First-principles data

SnSiO4 (P-421m), (100) surface, 8.9 Å film by r²SCAN+D3(BJ)-ATM -> conduction band minimum below the vacuum level 5.44 eV
B2 CoFe (Pm-3m), (110) surface, 10.0 Å film by DFT (PBE) -> work function Φ 4.86 eV
SnGeS₂ (#26), two-dimensional (2D) nanosheet, thickness 1 layer by GLLB-SC -> computed min. direct gap 2.982 eV
(001) 3C-Ag surface, 8.3 Å thick film by DFT (PBEsol) (remark: doubtful: it includes the strain energy of another functional's geometry) -> E_surf 1.09 J/m² [experimental value: Ag (Fm-3m): mean surface energy 1.12 J/m² (at the melting point)]
Ti₂NbCAs₂ (#156), manganese replacing titanium (MnTi) (6-fold site), sublattice concentration 1/8 by SevenNet-0 (machine-learned potential) -> substitution energy E_sub 1.32 eV
aluminum gallium oxide (Al₃GaO₆) (#8) by WC (remark: doubtful: it includes the strain energy of another functional's geometry) -> mixing enthalpy with respect to C2/m Al₂O₃ and C2/m Ga₂O₃ -5.174 meV/atom
tin germanide (SnGe₇) (#38), aluminum replacing tin (AlSn), sublattice concentration 1/4 by MACE-MPA-0 (machine-learned potential) -> substitution energy E_sub -0.05 eV
indium aluminum arsenide (In₂AlAs₃) (#119), (100) slab, 4.3 Å thick film by HSE06@PBE -> conduction band minimum below the vacuum level 3.36 eV
magnesium zinc oxide (MgZnO₂) (#166), (112̄0) slab, 7.6 Å thick film by PBE+D3(BJ) -> conduction band minimum below the vacuum level 3.88 eV
Cu, film, in (111) orientation,, ≈10 Å thick, Cu → Ni substitution at the outermost Cu sites by DFT (r2SCAN) -> density of states within about 0.2 eV of the Fermi energy 0.712 states/eV per atom
(111) L12 Ni₃Fe surface (#221), 8.2 Å thick film by revPBE -> net magnetic moment μ 1.22 μB per atom
(001) ReSTe surface (#216), 15.1 Å thick film by hybrid DFT (HSE06) -> work function Φ 4.82 eV
niobium molybdenum arsenide (NbMoAs₂) (#164), neutral arsenic on the niobium site (AsNb) (site 1 of 2), 32 atoms per supercell, pure elements as reference by DFT (PBEsol) -> E_f 3.31 eV
Li₄Cl₃Br (#166), neutral lithium vacancy defect (VLi) (next to 6 Cl), 32 atoms per supercell, pure elements as reference by PBE+D3 (remark: doubtful: it includes the strain energy of another functional's geometry) -> E_f 4.35 eV
GeSi₅N₈ (#166), neutral germanium on the silicon site (GeSi) (4-fold site), 28 atoms per supercell, pure elements as reference by optB86b-vdW (remark: doubtful: it includes the strain energy of another functional's geometry) -> E_f 2.32 eV
beta-GaS by vdW-DF2 -> V/N 24.8 Å³ per atom [experimental value: volume 21.57 Å³/atom (diffraction)]
SiGe₅C₂ (#111) by DFT (PBE) -> longitudinal acoustic velocity (polycrystalline average) 6.103 km s⁻¹, transverse sound velocity v_t of the polycrystalline aggregate 3.659 km s⁻¹, Debye temperature from elastic constants 466.6 K
AlBN₂, two-dimensional (2D) nanosheet by RPBE -> ionisation energy 5.03 eV
Zr-Ni compound ZrNi₅ (#216), copper replacing nickel (CuNi) (16-fold site), sublattice concentration 1/20 by PET-OMat-S (machine-learned potential) -> substitution energy E_sub -0.19 eV
sodium tantalum niobium oxide (Na₂TaNbO₆) (#146) by SevenNet-0 (machine-learned potential) -> bulk elastic modulus 111 GPa
hexagonal LiO (P63/mmc) by DFT (PBE) -> lattice constant a 3.159 Å, cell parameter along the c axis 7.698 Å [experimental value: a = 3.183, c = 7.726 Å (diffraction)]
Tl₂Ti₂AsPSe₁₀ (#8) by DFT (r2SCAN) (remark: doubtful: it includes the strain energy of another functional's geometry) -> mixing enthalpy with respect to P1̄ TlTiPSe₅ and P1̄ TlTiAsSe₅ 0.276 meV/atom
BiSbSeTe₂ (#10), two-dimensional (2D) nanosheet, layer count 2 by WC -> computed min. direct gap 0.513 eV
Mn-Fe compound MnFe₃ (#187) by DFT (PBEsol) -> lattice constant a 2.436 Å, cell parameter along the c axis 7.717 Å, crystal density 9.318 g/cm^3, average nearest-neighbour interatomic distance 2.385 Å, smallest interatomic separation 2.382 Å
pyrite-type PtP₂ (#205) by PET-OMAD-S (machine-learned potential) -> V/N 15.4 Å³ per atom [experimental value: volume 15.40 Å³/atom (diffraction)]
In₂Ga₂As₃Sb (#160), iron replacing gallium (FeGa) (site 2 of 2), sublattice concentration 1/8 by DFT (r2SCAN) (remark: doubtful: it includes the strain energy of another functional's geometry) -> substitution energy E_sub 1.61 eV
CdGeI₄ (#6), two-dimensional (2D) nanosheet, layer count 3 by HSE06@PBE -> computed energy band gap 2.59 eV
K₄Pb₂P₂BrCl (#71) by SevenNet-l3i5 (machine-learned potential) (remark: doubtful: it relaxed to a cell whose proportions differ from the given one's by over 8%) -> polycrystalline shear modulus in the Voigt-Reuss-Hill approximation 8.88 GPa, isotropic Young's modulus in the Voigt–Reuss–Hill (VRH) scheme 23.58 GPa, highest Gamma-point phonon wavenumber of the calculated cell 234.2 cm^-1, mixing enthalpy with respect to Cmmm K₂PbPCl and Cmmm K₂PbPBr -1.816 meV/atom, ν (Hill average) 0.327, longitudinal acoustic velocity (polycrystalline average) 3.151 km s⁻¹
In3GaP4 (R3m), neutral In vacancy (site 2 of 3), 32-atom cell by PBEsol+D3 (remark: doubtful: the moment doesn't fit the electron count, so bands are partly filled on this k-mesh) -> M_tot per cell 0.815 μ_B, highest spin magnetic moment among all atomic sites 0.482 μ_B
Pd-Ag-Sn compound Pd₂AgSn₂ (#156), (112̄0) slab, 6.7 Å thick film by DFT (PBE) (remark: doubtful) -> density of states within about 0.2 eV of the Fermi energy 0.387 states/eV per atom
(100) Li₃PSe₄ surface (#121), 14.9 Å thick film by TPSS -> ionisation energy 5.41 eV
sodium yttrium fluoride (NaYF₄) (#166) by DFT (PBE) -> computed min. direct gap 6.750 eV